Simulation summary

GaNi₂Si (P4/mmm) | DFT (LDA) (remark: doubtful: it includes the strain energy of another functional's geometry) | energy of formation -0.47 eV per atom
Zr₆C₅ (C2/m) | r²SCAN+SOC | volume 14.3 Å³ per atom
YIrP (P-62m) | DFT-PBEsol | bulk modulus 177 GPa
FeVSb (F4̄3m), biaxially strained by -0.8% in the (001) plane | DFT-PBEsol (remark: without LO-TO splitting) | top optical phonon 290 cm⁻¹
CsSnH (Ama2) | AM05 | energy of formation -0.18 eV per atom
Mg₃BeSeTe₂S (Cm) | DFT-r2SCAN | mean electron mass 0.31 electron masses
RuTi₂Zr (P4/mmm) | RPA@r²SCAN | energy of formation -0.32 eV per atom
GaSr₂O₄ (I4/mmm), with the lattice vectors of Sr₂AlO₄ | DFT-HSE06 (remark: without LO-TO splitting) | top optical phonon 682 cm⁻¹
Sn₂LiI₅ (C2) | DFT (LDA) | volume 35.0 Å³ per atom
Fe₃Zr₈Ge (P422) | DFT-PBEsol | bulk modulus 113 GPa
hexagonal WSi2 (P6222), +1.6% uniaxial strain along [11-20] | DFT-PBEsol | volume 13.4 Å³ per atom [expt.: unstrained WSi2 (I4/mmm): volume = 13.48 Å³/atom (diffraction)]
AuRbC₂ (P4/mmm), -3% [001] uniaxial strain | DFT-PBEsol (remark: without LO-TO splitting) | top optical phonon 2103 cm⁻¹ [expt.: unstrained AuRbC2 (P4/mmm): highest zone-centre phonon = 1991 cm⁻¹ (powder, Raman)]
In₂ScYN₄ (I4̄m2), biaxially strained by +3% in the (001) plane | DFT-PBEsol | energy relative to the unstrained cell 17.36 meV/atom | mean in-plane stress, positive in tension 6.861 GPa
CB₄Cl₆O (R3m), under 3 GPa | r²SCAN+D3(BJ)-ATM | volume 18.1 Å³ per atom [expt.: CB4Cl6O (R3m) at ambient pressure: volume = 22.69 Å³/atom (292 K, diffraction)]
HgCs₂Po₂ (C2/m), +1.5% [001] uniaxial strain | DFT-PBEsol (remark: doubtful) | long-wavelength refractive index (mean over directions) 2.455
cadmium tin nitride (I4̄2d) | DFT-HSE06 | volume 15.5 Å³ per atom